PBEsol+SOC run on AgFeS2 in P63/mmc finished: maximum local spin moment = 0.899 μB, magnitude of the largest atomic orbital magnetic moment = 0.146 μB
Hartree-Fock run on cubic perovskite TlNiF3 in Pm-3m finished: maximum local spin moment = 1.919 μB
DFT-PBEsol run on Mn₃Fe₇Co₂Pd₂ in P4mm, tetragonal (remark: doubtful: the cells may be in different spin or electronic states, so their differences needn't come from the stated change) finished: maximum local spin moment = 2.636 μB
DFT-HSE06 run on NaRuBiSbO₆ in R3, rhombohedral, (0001)-plane biaxial strain: +1.2% finished: maximum local spin moment = 0.853 μB
HISS run on C4H12Br4CuN2 in C2/c, at 12 GPa finished: maximum local spin moment = 0.555 μB
DFT-PBEsol run on TiNb₂Mn₃ in P4/mmm, tetragonal, [001] axis strained uniaxially by +3.6% finished: maximum local spin moment = 0.002 μB, E(ε) − E(0) = 17.59 meV per atom, axial stress under uniaxial loading (tensile positive) = 11.80 GPa
DFT-HSE06 run on PbMnZnF6 in P312 finished: maximum local spin moment = 4.644 μB
DFT-PBEsol run on CoGaB₂O₆ in R3̄, rhombohedral, ferromagnetically ordered finished: maximum local spin moment = 2.940 μB
DFT-r2SCAN run on RbVBr₃ in P6₃/mmc, hexagonal, [11̄00] axis strained uniaxially by -0.75% finished: maximum local spin moment = 2.659 μB, E(ε) − E(0) = 0.171 meV per atom, axial stress under uniaxial loading (tensile positive) = -0.203 GPa [measured: unstrained RbVBr3 (P63/mmc): ordered moment 1.53 μB (for V, neutron diffraction)]
LMBJ run on SnMnO₄ in P2₁/c, monoclinic finished: maximum local spin moment = 2.548 μB
SOGGA run on CoPt4 in R-3m, spins 120° spiral finished: maximum local spin moment = 1.711 μB, energy relative to the state initialized with parallel spins = 251.2 meV per Co atom
DFT-PBEsol run on CsErS2 in R-3m finished: maximum local spin moment = 2.780 μB
HSE06+D3 run on OsCl4 in Cmmm, +1% biaxial strain in the (001) plane finished: maximum local spin moment = 1.477 μB, E(ε) − E(0) = 0.007 meV per atom, mean biaxial stress (tension positive) = 0.178 GPa
DFT-r2SCAN run on VS in Fm3̄m, cubic (remark: not the ground state) finished: maximum local spin moment = 2.654 μB
GAM run on NpH₃ in P3̄m1, trigonal finished: maximum local spin moment = 3.696 μB
SCAN run on KCdCrBr6 in P312, +0.5% biaxial strain in the (0001) plane finished: maximum local spin moment = 2.963 μB
N12 run on BaTaCoO₆ in P312, trigonal, spin-parallel state finished: maximum local spin moment = 1.066 μB
DFT-PBEsol run on Mn₂InTaO₆ in R3, rhombohedral (remark: doubtful: differences from other cells or methods may come from unequal k-meshes, smearings or other settings) finished: maximum local spin moment = 4.104 μB
mTASK run on GdOH in R3̄m, rhombohedral finished: maximum local spin moment = 6.773 μB
DFT-r2SCAN run on HfMnIrGe in F4̄3m, cubic, with the lattice vectors of TiMnIrGe finished: maximum local spin moment = 0.000 μB, ν_H = 0.325, longitudinal sound speed in the polycrystalline material = 5.709 km s⁻¹, aggregate shear-wave velocity V_S = 2.906 km s⁻¹, elastic-constant Debye temperature T_D = 409.3 K
DFT-r2SCAN run on Nb₃NiO₈ in Cm, monoclinic, with the lattice vectors of V₃NiO₈ (remark: doubtful: a control may not isolate what it is meant to, or may not be quite as described) finished: maximum local spin moment = 1.286 μB
DFT-r2SCAN run on K3ScCo2O6 in Pnnm finished: maximum local spin moment = 2.800 μB
DFT-HSE06 run on wolframite-type NiMoO₄ in P2/c, monoclinic, [010] axis strained uniaxially by +0.8% finished: maximum local spin moment = 1.733 μB, E(ε) − E(0) = 0.302 meV per atom, axial stress under uniaxial loading (tensile positive) = 1.315 GPa [measured: unstrained NiMoO4 (C2/m): ordered moment 1.62 μB (for Ni, 1.5 K, neutron powder diffraction)]
DFT-PBEsol run on Fe₂InTaO₆ in R3, rhombohedral (remark: doubtful: differences from other cells or methods may come from unequal k-meshes, smearings or other settings) finished: maximum local spin moment = 3.308 μB